GaHg (space group Aem2, No. 39) by r2SCAN+D3(BJ) (remark: doubtful) → density of electronic states g(E) within roughly 0.2 eV on either side of the Fermi level 0.311 states/eV per atom
NaCl-type tin monophosphide by DFT (LDA) → density of electronic states g(E) within roughly 0.2 eV on either side of the Fermi level 0.310 states/eV per atom, Fermi velocity averaged over the Fermi surface 14.27 10⁵ m/s, energy per atom referenced to the P-3m1 structure -68.83 meV atom⁻¹
L10 FePd (space group P4/mmm, No. 123) by DFT-PBEsol → density of electronic states g(E) within roughly 0.2 eV on either side of the Fermi level 0.637 states/eV per atom, Fermi velocity averaged over the Fermi surface 4.728 10⁵ m/s, spin polarization near the Fermi level -57.43 %, largest atomic spin magnetic moment 2.890 Bohr magnetons [measured: ordered moment = 3.01 μB (for Fe, extrapolated from room temperature to 0 K, by neutron diffraction)]
Li2ZnNbO4 (space group P-6m2), on the lattice of Li2ZnVO4 by DFT-PBE (remark: doubtful) → density of electronic states g(E) within roughly 0.2 eV on either side of the Fermi level 0.049 states/eV per atom